r²SCAN gives Co<sub>5</sub>Pd<sub>3</sub> in R-3m, rhombohedral a heat of formation of 0.1 eV atom⁻¹.

r²SCAN predicts that V<sub>3</sub>Mn<sub>2</sub>Co in P-3m1, trigonal has a maximum local moment m<sub>max</sub> of 1.32 μB, a spontaneous magnetization of 0.32 T and a magnitude of the spin polarisation P at the Fermi energy of 55 %.

r²SCAN+rVV10 predicts that La<sub>2</sub>FeTe<sub>4</sub> in Pbam, orthorhombic has a maximum local moment m<sub>max</sub> of 3.41 μB, a spontaneous magnetization of 0.00 T and an E(lowest non-FM order) − E(FM) of -28 meV per magnetic atom.

r²SCAN gives Mn2Co in Imma a crystallographic density D<sub>x</sub> of 7.43 g cm⁻³, an energy above the lowest-energy combination of other phases of 120 meV atom⁻¹, an energy of cohesion of 3.83 eV atom⁻¹ and a Fermi-level density of states of 0.49 per eV per atom.

r²SCAN predicts that InTaN in P3m1, trigonal has a calculated VBM–CBM gap of 0.0 eV.

r²SCAN gives V9Cr3Cu3Ga4SiC4 in R3 a net magnetization of 0.0 μB/atom.

r²SCAN+rVV10 gives VSCl in F-43m, cubic (remark: the magnetic order is undecided) a net magnetization of 0.0 μB/atom.

r²SCAN+U gives Fe<sub>2</sub>O(PO<sub>4</sub>) in I4<sub>1</sub>/amd, tetragonal a maximum local moment m<sub>max</sub> of 3.80 μB, a spontaneous magnetization of 0.00 T and an E(lowest non-FM order) − E(FM) of -53 meV per magnetic atom. Measurements on Fe2O(PO4) (Pnma) find an ordered moment of 4.22 μB (for Fe, the larger of two iron sites, at 12.1 K).

r²SCAN+rVV10 predicts that MoO<sub>3</sub> in P2<sub>1</sub>/c, monoclinic has a net magnetization of 0.0 μB/atom.

r²SCAN+U predicts that FeO in C2/c, monoclinic has a heat of formation of -1.4 eV atom⁻¹. Experimentally, FeO (Fm-3m) has a formation enthalpy of -272 kJ/mol.

PBEsol predicts that the (111) surface of PrCd3 in Fm-3m has a surface energy σ of 1.0 J/m2.

r²SCAN+U predicts that RbCrV<sub>2</sub>O<sub>7</sub> in P2/c, monoclinic has a shear modulus of 44 GPa and an elastic modulus (E) of 109 GPa.